DFT results

With DFT (r2SCAN), we obtain for ordered In0.25Ga0.75Sb (space group P3m1) (remark: without LO-TO splitting) a highest zone-center phonon of 215 cm-1.
With PET-OMat-S (machine-learned potential), we obtain for V3Mo5 (space group P4/mmm) a bulk modulus of 227 GPa.
Calculations on Li2HgBr4 (space group I-42m) (at 0.5 GPa) with DFT (LDA) yield a mean electronic relative permittivity of 3.725, a long-wavelength refractive index (mean over directions) of 1.930 and a birefringence (extraordinary less ordinary index) of 0.005.
With hybrid DFT (HSE06), we obtain for GaYO2S (space group P4mm) a calculated band gap of 3.29 eV.
With r2SCAN+SOC, we obtain for CuLa2Si (space group Pmmm) (remark: doubtful) a mean Fermi velocity of 3.581 10⁵ m/s.
Calculations on Ga6PAs5 (space group P3m1) with PET-MAD-S 1.6+D3(BJ) (machine-learned potential) yield a bulk modulus of 69 GPa.
Calculations on ordered Hf0.5Zr0.5B2 (space group Pmmm) with hybrid DFT (HSE06) yield a formation energy of -1.10 eV/atom.
With MS0, we obtain for TlNiSc2 (space group P4/mmm) a density of states within about 0.2 eV of the Fermi level of 0.527 states/eV per atom and a mean Fermi velocity of 5.312 10⁵ m/s.
With PET-OMat-S (machine-learned potential), we obtain for VYB4 (space group P6/mmm) an elastic constant C44 of 210.6 GPa, a Poisson's ratio (Hill average) of 0.121, a longitudinal speed of sound in a polycrystal of 9.380 km/s, a transverse speed of sound in a polycrystal of 6.160 km/s and an elastic Debye temperature of 941.8 K.
Calculations on GaKMg2S4 (space group I-42m) with PET-MAD-S 1.6 (machine-learned potential) yield a lowest optical phonon at the zone centre (negative if imaginary) of 97.53 cm⁻¹.
With DFT (r2SCAN), we obtain for SrMgAuGa (space group R3m) a formation energy of -0.48 eV/atom.
Calculations on Ba2GeSe4 (space group P21/m) with DFT (PBEsol) yield a volume of 29.9 Å³/atom. As measured, Ba2GeSe4 (P21/m) has a volume of 30.72 Å³/atom (diffraction).
With r2SCAN+D3(BJ), we obtain for Ti3S3Se2Te (space group R3) a density of 4.513 g/cm³, a mean distance to the nearest neighbour of 2.474 Å, a lattice constant a of 6.059 Å, a lattice constant c of 18.24 Å and a mean distance from the Ti site to its 6 nearest neighbours of 2.518 Å.
With BLYP, we obtain for CuRuP (space group F-43m) a lowest optical phonon at the zone centre (negative if imaginary) of 189.4 cm⁻¹.
With DFT (r2SCAN), we obtain for GaAlIn4P2As4 (space group Cm) a calculated band gap of 0.64 eV.
With MS-PBEl, we obtain for La2Y2PSbBi2 (space group P2/m) ((100) in-plane biaxial strain of +2.4%, no out-of-plane cell relaxation) a density of states within about 0.2 eV of the Fermi level of 0.138 states/eV per atom.